Calculations on PbMgSSe (P-4m2) (constrained to the CdMgSSe lattice) with r²SCAN yield a lowest zone-center optical phonon frequency (negative if imaginary) of -83.45 cm⁻¹. With rev-vdW-DF2, we obtain for Na3H2At (I4/mmm) a me* of 0.42 m0. Calculations on BeHgSn2As4 (I-42m) with r²SCAN yield an atomic volume of 25 Å³ per atom. Calculations on ZnHgSnGeP4 (I-4) with PBEsol+D3(BJ) yield a me* of 0.06 m0. With r2SCAN+D3(BJ), we obtain for TaZrS3Te (P3m1) (constrained to the TaMoS3Te lattice) a lowest zone-center optical phonon frequency (negative if imaginary) of 25.37 cm⁻¹. With PBEsol, we obtain for MgPd2In3 (P6/mmm) an atomic volume of 21 Å³ per atom. Calculations on Ti4CdC2P (P-6m2) with r²SCAN yield an atomic volume of 14 Å³ per atom. With SevenNet-l3i5+D3(BJ) (machine-learned potential), we obtain for In2Si2TeS5 (Cm) an atomic volume of 23 Å³ per atom. With MS-B86bl, we obtain for ZrIrZnIn (F-43m) (ε_[110] = +2%, uniaxial) an atomic volume of 17 Å³ per atom. Calculations on CS14 (R-3m) (at 6 GPa) with BEEF-vdW (remark: without LO-TO splitting) yield a highest phonon wavenumber at q = 0 (without LO–TO splitting) of 1522 cm⁻¹. Calculations on BaMgSe2 (Cmcm) with LDA yield an atomic volume of 28 Å³ per atom. Calculations on MgHgZn2Se4 (P-4m2) (-4.5% (001) biaxial strain) with WC yield an atomic volume of 24 Å³ per atom. With PET-OMAD-S (machine-learned potential), we obtain for TiSb2Rh9 (P-3m1) an atomic volume of 15 Å³ per atom. With HSE12, we obtain for Fe3Rh (Pm-3m) (remark: not the ground state) a theoretical band gap Eg of 0.0 eV. Calculations on Y2CuZnAs2O2 (P-4m2) (+2.4% (110) biaxial strain) with r²SCAN yield a lowest zone-center optical phonon frequency (negative if imaginary) of 40.68 cm⁻¹. Calculations on Sc4Au3In (R-3m) (at 3 GPa) with HISS yield a density of states N(E) averaged over approximately EF ± 0.2 eV of 0.437 states/eV per atom. Calculations on BaAg2SiSe4 (I-42m) (+1.5% biaxial strain in the (001) plane, other dimensions held) with HSE06 yield a theoretical band gap Eg of 1.2 eV. In experiments on unstrained BaAg2SiSe4 (tetragonal, I-42m), the band gap is 1.83 eV. Calculations on TiNbZn2 (P4/mmm) (ε_[100] = +1%, uniaxial) with PET-MAD-S 1.6 (machine-learned potential) (remark: without LO-TO splitting) yield a highest phonon wavenumber at q = 0 (without LO–TO splitting) of 291 cm⁻¹. With r²SCAN, we obtain for sodium monoxide (Pnma) an atomic volume of 13 Å³ per atom. Experiment gives Na2O (Fm-3m) a volume of 14.25 Å³/atom (diffraction). With PBEsol, we obtain for TiNbAl (P63/mmc) an elastic tensor component C33 of 315.8 GPa, an elastic tensor component C44 of 66.97 GPa, a Drude plasma energy ħω_p averaged over directions of 3.285 eV, an intraband plasma energy for polarisation parallel to the basal plane of 2.980 eV, a c-axis Drude plasma frequency of 3.822 eV and a bulk resistivity × MFP, directional mean of 19.00 10⁻¹⁶ Ω m². Calculations on YCoH6 (R-3m) with vdW-DF2 yield an atomic volume of 8 Å³ per atom. With r2SCAN0, we obtain for NaInZrSe3 (P21/m) an atomic volume of 26 Å³ per atom. With r²SCAN, we obtain for MgHf3O4 (Pm-3m) a lowest zone-center optical phonon frequency (negative if imaginary) of -442.4 cm⁻¹. With r2SCAN0, we obtain for B2NP (Pmc21) (+2.4% biaxial strain in the (001) plane) a theoretical band gap Eg of 2.7 eV.